{"compound": "clean Mo(110)", "system": "reaction AlCl3 → AlCl2* + Cl* (dissociative adsorption), surface cell area 1.12 nm²", "method": "r2SCAN+rVV10", "remark": "this method missed its lab check on barriers; no saddle was found; the barrier from the intact adsorbed state is unknown", "E_act, measured from the start of the reaction coordinate [eV]": 0.00}
{"compound": "Si(001) channel with La-doped HfO2/SiO2 as gate dielectric", "system": "Si atom (bonded to 1 H at 1.48 Å and 3 Si at 2.33 to 2.41 Å; 0.6 Å into the Si from the Si/SiO2 interface at the channel's upper face) in a stack", "method": "HSE06", "remark": "one small model of the interface", "Si IAO charge (ground state) [e]": 0.07}
{"compound": "Rh2Si", "space_group": "Pnma", "system": "r2SCAN structure, axes b < a < c", "method": "r2SCAN + spin-orbit coupling + Boltzmann transport with a constant mean free path", "remark": "the same calculation in r2SCAN missed its lab check", "ordinary Hall coefficient R_0 at 295 K in a weak field parallel to a (negative for electron-like carriers) [×10⁻¹⁰ m³/C]": 0.057, "ordinary Hall coefficient for B ∥ b and ω_cτ ≪ 1 at 295 K (R_H < 0 for electrons) [×10⁻¹⁰ m³/C]": -2.22, "ordinary weak-field Hall coefficient at 295 K with the field along the c axis (negative for electron-like carriers) [×10⁻¹⁰ m³/C]": -2.77, "ordinary R_H at 295 K (low-field limit, directional average, negative if electron-like) [×10⁻¹⁰ m³/C]": -1.64}
{"compound": "amorphous InGaZnO4 (cooled at 3 K/ps)", "system": "In atom (bonded to 6 O; 2.83 Å from the defect) at an O vacancy holding two H (charge +2; as one H on metal and a hydroxyl; the missing O was bonded to 1 In, 1 Ga and 2 Zn; nearest metals Ga at 1.9 Å, Zn at 2.1 Å, Zn at 2.5 Å, In at 2.6 Å and Ga at 3.5 Å)", "method": "LAK on r2SCAN geometries", "remark": "such values missed their lab check, which had only other elements; a learned potential made the glass; includes a lasting rearrangement of the glass", "¹¹⁵In quadrupole coupling C_Q (eQV_zz/h) [MHz]": 95}
{"compound": "boron nitride", "space_group": "F-43m", "system": "intrinsic stacking fault (ISF) on (111), 2% biaxial tensile strain in the plane", "method": "LDA on r2SCAN geometries", "electron potential energy discontinuity at the fault, positive if higher on the cation-face side [eV]": 0.106}
{"compound": "Cl/Si(100)-(2×1) with Cl-Si-Si-Cl dimers", "system": "etch step (*Ge)2(*GeCl)SiCl + HCl(g) → (*Ge)(*GeCl)SiCl2 + *GeH (HCl breaking the Si-Ge back bond; Ge in place of three of the site's Si neighbours), 1.18 nm² supercell", "method": "RPBE//r2SCAN+rVV10", "remark": "not checked against measurements", "energy change on adsorption of the intact reactant (negative if bound) [eV]": 0.05, "energy of the product state with respect to the non-interacting reactants [eV]": 1.01}
{"compound": "molybdenum(II) iodide", "space_group": "Cmce", "method": "rev-vdW-DF2", "average volume per atom [Å³/atom]": 35, "expt.": "volume 34.64 Å³/atom (diffraction)"}
{"compound": "B-doped 3C-SiC (F-43m) with 3.12% of the Si sites substituted (1.5×10²¹ cm⁻³)", "system": "neutral dopants on a regular lattice, r2SCAN cell of the dopant-free crystal, SOC off", "method": "TASK on r2SCAN geometries", "remark": "the same calculation in HSE06 missed its lab check", "calculated change in E_g with doping (host-like valence edge to host-like conduction edge) [eV]": -0.022}
{"compound": "wurtzite ZnO with 25% Ca on the cation sublattice", "system": "(0001) film, +1% epitaxial strain, one Zn36Ca12O48 SQS supercell, single-domain state", "method": "r2SCAN", "remark": "not checked against measurements", "elastic stiffness C11 [GPa]": 171, "elastic stiffness C12 [GPa]": 110, "elastic stiffness C13 [GPa]": 96, "elastic stiffness C33 [GPa]": 131, "elastic stiffness C44 [GPa]": 39}
{"compound": "Al-doped antipolar orthorhombic Pbca HfO2 with 6.25% Al on the cation sites and 1.56% charge-compensating O vacancies on the O sites", "system": "polar-phase (001) in-plane lattice, ε_∥ = +2%, this phase in its lowest-energy epitaxial orientation, single quasirandom Hf30Al2O63 supercell", "method": "HSE06 on r2SCAN+rVV10 geometries", "remark": "not checked against measurements", "ΔE vs. polar Pca21 film [meV per formula unit]": 14.9}
{"compound": "N(Si)2(Ga) dangling-bond defect near the interfaces of Si3N4 with the polar faces of Al0.25Ga0.75N", "system": "1.5 Å into the amorphous Si3N4 from interface 1, the metal face, (0001), of Al0.25Ga0.75N against Si3N4, total charge 0, reaction: N• + H2 → N-H + H", "method": "RPBE + transition-state theory with a kT/h prefactor", "remark": "one path at one site in one model; the released atom ends up bonded, not free; more than one step, with one saddle converged; not checked against measurements", "base-10 logarithm of the reverse rate constant (s⁻¹) including zero-point energy at 125 °C": -11.9, "base-10 logarithm of the reverse rate constant (s⁻¹) including zero-point energy at 400 °C": -1.5}
{"compound": "isolated system of one neutral yttrium atom and one neutral tin atom", "system": "lowest potential curve found, separated-atom asymptote set to zero", "method": "scalar-relativistic LDA", "remark": "not checked against measurements", "E_int at R = 2.2 Å [eV]": -0.723, "E_int at R = 2.4 Å [eV]": -2.006, "E_int at R = 2.6 Å [eV]": -2.668}
{"compound": "a free-standing (101) film of 8 cation layers cut from monoclinic (P21/c) HfO2", "system": "with 2 H2O taken up on each face per 41 Å² cell", "method": "r2SCAN on r2SCAN+rVV10 geometries", "remark": "the same calculation in r2SCAN+rVV10 missed its lab check", "γ_surf (mean of both faces, relative to the crystal and free H2O at 0 K) [J/m²]": 0.3, "adsorption energy per H2O relative to the bare film (negative if favorable) [eV]": -1.958}
{"compound": "R3m-phase InGaZnO4 doped on the Zn site at Lu/(Lu + Zn) = 25 at.% (3.1×10²¹ Lu atoms/cm³)", "system": "crystal with separate Ga and Zn layers, neutral dopants in a periodic supercell, undoped r2SCAN lattice parameters, without SOC", "method": "TASK on r2SCAN geometries", "remark": "not checked against measurements", "number of conduction electrons per impurity atom": 1}
{"compound": "gas-phase dissociative electron attachment e⁻ + BMe(NEtMe) → BMe + NEtMe⁻", "method": "PBE0-D3(BJ)//ωB97X-D3(BJ)", "remark": "not checked against measurements", "thermodynamic energy threshold E_thr at 0 K [eV]": 3.81}
{"compound": "the gas-phase ion-pair formation e⁻ + SnFI2 → SnI2⁺ (rearranged) + F⁻ + e⁻", "method": "ωB97M-V//ωB97X-D3(BJ)", "remark": "not checked against measurements", "thermodynamic energy threshold E_thr at 0 K [eV]": 8.59}